First-principles data

* Mg3Se2S (Cc), substitutional Ni impurity at the Mg site: r2SCAN+rVV10, against HSE06's band edges donor level below the CBM 3.11 eV, acceptor level above the VBM 2.92 eV, deepest defect energy level (above the VBM or below the CBM, whichever is closer) 0.93 eV
* Hf7Ba2O16 (R-3): a search for hops corrected in HSE06 (with a learned potential, which alone relaxed some or all structures) HSE06 migration energy for three-dimensional vacancy-mediated O diffusion 2.71 eV
* In3Se2S2 (C2/m), neutral vacant S site: r2SCAN meta-GGA net magnetic moment of the vacancy supercell relative to the pristine supercell 0.00 μ_B
* Sr2ZnTeO6 (P21/c): r2SCAN meta-GGA modulus of elasticity in shear 54 GPa, Young's modulus 143 GPa
* Na2Cu3Ge4O12 (P-1): r2SCAN meta-GGA calculated density 4.65 g/cm3, energy above the lowest-energy combination of other phases 32 meV atom⁻¹, E_coh 4.56 eV atom⁻¹
* BiIn (P4/nmm): r2SCAN+rVV10 volume per atom 30.5 Å^3/atom; vs experiment: volume 29.88 Å³/atom (diffraction)
* W16Ba7SbO48 (P1): r2SCAN+U ΔHf -2.37 eV atom⁻¹
* Pd3K2Se4 (Fddd): r2SCAN+rVV10 volume per atom 24.8 Å^3/atom
* TiTaN (P3m1): r2SCAN meta-GGA volume per atom 12.8 Å^3/atom
* Cd4Te3Se (I-42m): the study of doping limits (r2SCAN+rVV10, against HSE06's band edges) n-type Fermi-level pinning position below the conduction band edge -0.457 eV, EF − EV at the p-type doping limit -0.21 eV
* Ag2SeO4 (Fddd): r2SCAN meta-GGA ΔHf -0.54 eV atom⁻¹; vs experiment: formation enthalpy -420.5 kJ/mol (298 K)
* NaHf3Te6 (C2/m): r2SCAN+rVV10 volume per atom 31.2 Å^3/atom
* Pt5Sc6 (Immm): r2SCAN+rVV10 B0 129 GPa
* PtS-type PtO: r2SCAN meta-GGA calculated density 13.61 g/cm3, E_coh 4.66 eV atom⁻¹, electronic density of states at the Fermi level N(EF) 0.123 per eV per atom; vs experiment: density 14.1 g/cm³ (tetragonal, 298 K)
* Zn2CdTe3(22-1) surface (Cc): r2SCAN meta-GGA γ_surf 0.40 J m⁻²
* GaFe3Ta2 (P6_3/mmc): r2SCAN meta-GGA ΔHf -0.21 eV atom⁻¹
* GaMgAgTe3(51-2) surface (Cm): r2SCAN meta-GGA γ_surf 0.30 J m⁻²
* SrNb8O14 (Pbam), interstitial Br: r2SCAN meta-GGA relaxation volume Ω_rel of an interstitial bromine atom 23.0 Å³, ΔM_tot of the cell on adding one Br atom 0.00 μ_B
* GaCu16B15Se32(102) surface (I-4): r2SCAN meta-GGA γ_surf 0.37 J m⁻²
* SnGa16Co47 (Fmm2): r2SCAN meta-GGA ΔHf -0.07 eV atom⁻¹
* CoY6Te2(010) surface (Amm2): r2SCAN meta-GGA vacuum work function 2.99 eV
* Mg9Si5 (P6_3/m), N interstitial defect: the study of a defect (r2SCAN, against HSE06's band edges) defect formation energy (DFE) with EF at the center of the band gap, under defect-favoring growth conditions 1.82 eV, formation energy of the interstitial with the Fermi level at midgap, referenced to the pure element -0.76 eV
* V36C24N (Pmm2), ISPIN = 1: r2SCAN meta-GGA calculated density 6.01 g/cm3, E_coh 6.38 eV atom⁻¹, electronic density of states at the Fermi level N(EF) 0.446 per eV per atom
* Cu4GeP8 (I4_1/a): r2SCAN+rVV10 net magnetic moment μ 0.00 μB per atom
* Nb2Sn (P42/mnm): r2SCAN meta-GGA calculated VBM–CBM gap 0.00 eV
* SnTe5 (P2/m): optB86b-vdW ΔHf -0.06 eV atom⁻¹
* RuCsS2 (C2/c): r2SCAN meta-GGA calculated density 4.21 g/cm3, energy above the lowest-energy combination of other phases 30 meV atom⁻¹, E_coh 4.05 eV atom⁻¹
* Rh4NiY2B4(111) surface (Fmmm), ISPIN = 1: r2SCAN meta-GGA γ_surf 1.99 J m⁻²
* ScVO3 (Ibca): r2SCAN meta-GGA ΔHf -3.23 eV atom⁻¹
* Ir5Mn(010) surface (C2/m): r2SCAN meta-GGA γ_surf 2.76 J m⁻²
* Zr4SrBa3O12 (I4/mmm): r2SCAN+rVV10 B0 162 GPa
* RhBO3 (R-3c): HSE06 hybrid DFT net magnetic moment μ 0.00 μB per atom